| formula | symmetry | case | functional | remark | result | experimental value |
|---|---|---|---|---|---|---|
| orthorhombic germanium monosulfide | - | - | HSE | - | calculated Eg (direct) 1.821 eV | smallest direct gap = 1.59 eV (single crystal, 295 K, photoreflectance) |
| Ta3SbO10 | Pmm2 | - | GGA-PBEsol | - | orientationally averaged effective hole mass (harmonic average) 1.905 mₑ | - |
| Ga3P2As | P3m1 | - | LDA | - | Hill-averaged shear modulus GH 52.66 GPa; VRH Young's modulus 130.7 GPa; second-order elastic constant C11 163.1 GPa; second-order elastic constant C12 49.47 GPa; second-order elastic constant C13 39.56 GPa | - |
| MoWS4 | Cm | - | PBE+D3(BJ) | - | mean atomic volume 17 Å^3/atom | - |
| ZrFe6Ge6 (zirconium iron germanide) | P6/mmm | -2.4% biaxial strain in the (11-20) plane | GGA-PBEsol | - | average DOS within approximately ±0.4 eV of the Fermi level 0.943 states/eV per atom; spin polarisation in the vicinity of the Fermi level -41.30 %; largest on-site spin moment 1.453 μB; energy relative to the unstrained structure 15.67 meV/atom; mean biaxial stress (tension positive) -7.485 GPa | unstrained ZrFe6Ge6 (P6/mmm): ordered moment = 1.96 μB (for Fe, 2 K, powder neutron diffraction) |
| intermetallic Ti3Zn | Pmm2 | - | WC | - | ΔEf 0.0 eV/atom | - |
| TaWMo2N2 (tantalum tungsten molybdenum nitride) | P21/m | +3% uniaxial strain along [100] | rev-vdW-DF2 | - | average DOS within approximately ±0.4 eV of the Fermi level 0.330 states/eV per atom | - |
| Sn6SSe2Te3 | C2/m | -1% biaxial strain in the (001) plane | PET-OMAD-S (machine-learned potential) | - | energy relative to the unstrained structure 0.875 meV/atom; mean biaxial stress (tension positive) -0.481 GPa | - |
| Li4AlTaO6 (lithium aluminum tantalum oxide) | Amm2 | -1.5% biaxial strain in the (100) plane | LDA | - | calculated Eg 3.0 eV | - |
| wurtzite cadmium telluride | P63mc | - | GGA-PBEsol | - | mean atomic volume 34 Å^3/atom | CdTe (F-43m): volume = 34.01 Å³/atom (diffraction) |
| ordered GaP0.125As0.875 | Cm | - | GGA-PBE | - | orientationally averaged effective hole mass (harmonic average) 0.055 mₑ | - |
| Cu2O | Pn-3m | - | GGA-PBEsol | - | lowest optical-branch frequency at the BZ center (negative for an imaginary mode) 64.57 cm⁻¹ | - |
| Na4In2SbAs | P4/mmm | - | revPBE | doubtful | average DOS within approximately ±0.2 eV of the Fermi level 0.508 states/eV per atom | - |
| Zr4O7Te | Pmm2 | - | GGA-PBE | doubtful: the gap is so narrow that the bands may be crossed or inverted | calculated Eg (direct) 0.229 eV | - |
| GaAl3As3Sb | Cm | +1.5% shear strain between [001] and [010] | PBE+D3(BJ) | - | orientationally averaged effective hole mass (harmonic average) 0.191 mₑ | - |
| ordered VW0.5Mo0.5Te4 | P-6m2 | - | LDA | - | average DOS within approximately ±0.4 eV of the Fermi level 0.424 states/eV per atom; spin polarisation in the vicinity of the Fermi level -13.94 %; largest on-site spin moment 0.704 μB | - |
| In2GaP3 (indium gallium phosphide) | Imm2 | - | GGA-PBEsol | - | crystal density 4.619 g/cm3; average nearest-neighbour interatomic distance 2.420 Å; lattice parameter a 4.044 Å; lattice parameter b 12.15 Å; unit-cell edge length c 5.741 Å; average P-site bond length (4 nearest neighbors) 2.483 Å | - |
| ordered CuSnAs0.25P0.75 | P-43m | - | MACE-MPA-0 (machine-learned potential) | - | mean atomic volume 22 Å^3/atom | - |
| Heusler CrFe2Si | - | - | GGA-PBEsol | - | magnetization M 0.5 μB/atom | saturation moment per atom = 0.525 μB (polycrystal, 5 K, SQUID magnetometry) |
| intermetallic MnFeCo2Ni4 | Pmm2 | -1% uniaxial strain along [100] | GGA-PBE | - | magnetization M 1.4 μB/atom | - |
| RbAuSe | Cmcm | +4.5% biaxial strain in the (001) plane, other dimensions held | GGA-PBEsol | - | orientationally averaged electronic relative permittivity εr,∞ 4.487; polarization-averaged long-wavelength refractive index 2.118 | - |
| L10 CoNi | P4/mmm | - | SevenNet-0 (machine-learned potential) | - | lowest optical-branch frequency at the BZ center (negative for an imaginary mode) 177.5 cm⁻¹ | - |
| W2SeTe3 | P3m1 | -2.4% biaxial strain in the (0001) plane, other dimensions held | HSE06@PBE | - | calculated Eg (direct) 1.557 eV | - |
| indium(III) nitride | P-6m2 | started as P-6m2 | r2SCAN+D3(BJ) | doubtful: it includes the strain energy of another functional's geometry | energy relative to wurtzite 376.8 meV/atom | - |